Computed values

BaFeNiAs$_2$ (P4/nmm)
functional: PBE
volume: 20.4 Å³/atom

La(CN$_2$)F (Cmcm)
functional: r2SCAN
volume: 13.3 Å³/atom

KMgSb (P4/nmm)
functional: r²SCAN+rVV10
volume: 31.4 Å³/atom
measured: volume = 31.65 Å³/atom (diffraction)

double perovskite MgO₆Sr₂U
functional: r2SCAN
volume: 13.8 Å³/atom

hcp Ge (P63/mmc)
functional: r2SCAN
volume: 18.8 Å³/atom
measured: Ge (Fd-3m): volume = 22.63 Å³/atom (298 K, diffraction)

LuCrSe$_3$ (Fddd)
functional: r²SCAN+rVV10
volume: 23.5 Å³/atom

KSrCoF$_6$ (P$\bar{1}$)
functional: r²SCAN+U
volume: 13.2 Å³/atom

Na2CoH5 (Fmm2)
functional: r2SCAN
volume: 11.2 Å³/atom

RbClO$_3$ (R3m)
functional: rev-vdW-DF2
volume: 17.2 Å³/atom
measured: volume = 17.51 Å³/atom (diffraction)

TiRhGe (F-43m)
functional: r2SCAN
volume: 17.0 Å³/atom

Cd$_3$Mn$_5$O$_{12}$ (P1)
functional: PBE
volume: 11.2 Å³/atom

YTa2Os3 (P4mm)
functional: r2SCAN
volume: 17.4 Å³/atom

Re$_4$Os$_3$B$_3$ (P6$_3$mc)
functional: r2SCAN
volume: 11.8 Å³/atom

LiAlS$_2$ (P4$_1$2$_1$2)
functional: r²SCANh
volume: 20.5 Å³/atom

CoRuF$_6$ (R$\bar{3}$)
functional: PBE
volume: 13.6 Å³/atom

Rb$_3$Mn$_6$As$_5$ (P4mm)
functional: r²SCAN+rVV10
volume: 23.7 Å³/atom

TaIrGa (P6$_3$/mmc)
functional: PBE
volume: 15.6 Å³/atom

InSnIBr$_2$ (Cm)
functional: r2SCAN
volume: 43.8 Å³/atom

Na$_2$Cr$_2$TiO$_6$ (Cm)
functional: r²SCAN+U
volume: 11.3 Å³/atom

CrBSe$_3$ (P6$_3$/m)
functional: PBE
volume: 20.0 Å³/atom

Pr$_2$Cr$_2$Si$_4$C (Cmmm), non-spin-polarized
functional: PBE
volume: 16.4 Å³/atom

Fe$_2$O$_3$ (C2)
functional: r²SCAN+U
volume: 10.6 Å³/atom
measured: Fe2O3 (R-3c): volume = 10.06 Å³/atom (diffraction)

AuTaCl$_7$ (P1)
functional: r2SCAN
volume: 29.9 Å³/atom

VBr$_3$ (P$\bar{1}$)
functional: r²SCAN+U+rVV10
volume: 27.5 Å³/atom

grumiplucite (Bi2HgS4) (C2/m)
functional: r²SCAN+rVV10
volume: 25.4 Å³/atom
measured: volume = 25.32 Å³/atom (diffraction)

PaNiIn (F-43m)
functional: r2SCAN
volume: 21.7 Å³/atom

Li$_8$SnSi (I4$_1$/a)
functional: r2SCAN
volume: 16.8 Å³/atom

NaLiBa$_2$F$_6$ (P4/mbm)
functional: r2SCAN
volume: 13.9 Å³/atom

Tl2ZnS4 (Fd-3m)
functional: HSE06+D3
volume: 21.9 Å³/atom

CsLaIrO$_6$ (F$\bar{4}$3m)
functional: PBE
volume: 17.7 Å³/atom

CsIr$_2$SnAs (I4mm)
functional: r2SCAN
volume: 26.6 Å³/atom

Tb$_2$O$_2$BrCl (P4/nmm)
functional: rev-vdW-DF2
volume: 18.5 Å³/atom